Simulation summary

We ran PET-MAD-S 1.6 (machine-learned potential) on Zr3ScV4Ge4 in I4mm and found that its elastic constant C44 is 80.04 GPa, its Poisson's ratio (Hill average) is 0.360, its longitudinal speed of sound in a polycrystal is 5.242 km/s, its transverse speed of sound in a polycrystal is 2.450 km/s and its elastic Debye temperature is 319.6 K. When mercury bromide (HgBr) in I4/mmm, #139 (same cell size and shape as HgCl) is calculated with rev-vdW-DF2 (remark: doubtful: two programs disagree under rev-vdW-DF2), the calculated band gap is 1.17 eV. We ran r²SCAN on intermetallic ZrPt2Zn in P4/mmm, #123 and found that its density is 13.89 g/cm³, its mean distance to the nearest neighbour is 2.826 Å, its lattice constant a is 4.096 Å, its lattice constant c is 3.895 Å and its mean distance from the Pt site to its 12 nearest neighbours is 2.850 Å. We ran HSE06 on intermetallic BaAgGa3 in I4mm, #107 (+2.4% biaxial strain in (001), no Poisson relaxation) and found that its calculated band gap is 0.00 eV. When rubidium gold silver selenide (Rb2AuAgSe2) in C2/m, #12 is calculated with r²SCAN, the hole mass (harmonic mean over directions) is 0.469 m_e. We ran HSE06 on Sr4ZnCdAs4 in Cm and found that its calculated band gap is 1.28 eV. When VSiGe in P3_212, #153 is calculated with PET-OMat-S (machine-learned potential), the formation energy is -0.28 eV per atom. We ran PBEsol on moganite (SiO2) and found that its calculated band gap is 5.70 eV. Experiment gives SiO2 (amorphous, fused silica) a band gap of 9.0 eV (298 K). We ran TPSS on cesium potassium aluminum chloride (Cs2KAlCl6) in Fm-3m, #225 and found that its volume is 31.7 Å³ per atom. When Hf4CO3 in Pm-3m, #221 is calculated with HSE06 (remark: without LO-TO splitting), the highest zone-center phonon frequency is 570 cm⁻¹. We ran PET-OMAD-S (machine-learned potential) on Lu2AsPO8 in I-4m2, #119 and found that its transverse speed of sound in a polycrystal is 2.895 km/s and its elastic Debye temperature is 418.5 K. We ran PBEsol on In2Ga3As4Sb in R3m, #160 (under biaxial strain of +1% in the (0001) plane) (remark: without LO-TO splitting) and found that its highest zone-center phonon frequency is 248 cm⁻¹. When intermetallic CoIn2 in P4/mmm, #123 is calculated with AM05, the volume is 18.8 Å³ per atom. Experiment gives CoIn2 (Fddd) a volume of 18.46 Å³/atom (diffraction). We ran mTASK on NaHSe in R-3m, #166 (remark: doubtful) and found that its hole mass (harmonic mean over directions) is 1.045 m_e. We ran rev-vdW-DF2 on lanthanum titanium carbide (LaTiC) in Pmmn, #59 and found that its density of states within about 0.2 eV of the Fermi level is 1.041 states/eV per atom. We ran r²SCAN on CsLiTeCl6 in P312 and found that its lattice constant a is 6.654 Å, its lattice constant c is 7.885 Å, its density is 2.637 g/cm³, its mean distance to the nearest neighbour is 2.665 Å and its mean distance from Cl to its 2 nearest neighbours is 2.571 Å. When AlBNP in P3m1, #156 (-3% axial strain in the [1-100] direction) is calculated with SCAN, the volume is 11.2 Å³ per atom. We ran r²SCAN on intermetallic TaZn3 in P4/mmm, #123 and found that its resistivity from phonons at 300 K (in the basal plane) is 8.410 μΩ cm, its resistivity from phonons at 300 K (along c) is 24.75 μΩ cm, its electron-phonon coupling constant λ is 0.254 and its electrons' mean free path at 300 K is 16.35 nm. When BeZnSe2 in Pmc21 is calculated with PBEsol+D3(BJ), the calculated band gap is 2.26 eV. We ran LDA on Ba2GaSbO6 in Fm-3m and found that its bulk modulus is 174 GPa. We ran r²SCAN on Hf2Mn3Ir in R-3m (-3% biaxial strain in the (11-20) plane) (remark: not the ground state) and found that its net magnetic moment is 1.09 μB per atom. When BaAg2 in P6/mmm is calculated with HSE06, the elastic constant C13 is 18.79 GPa, the elastic constant C33 is 36.28 GPa, the elastic constant C44 is 16.29 GPa, the Poisson's ratio (Hill average) is 0.295, the longitudinal speed of sound in a polycrystal is 2.833 km/s and the transverse speed of sound in a polycrystal is 1.527 km/s. We ran PBEsol on Sr4N2HBr in R-3m (remark: doubtful) and found that its hole mass (harmonic mean over directions) is 2.865 m_e. We ran rMGGAC on K2NiF4-type Ba2PbO4 and found that its calculated smallest direct gap is 2.579 eV.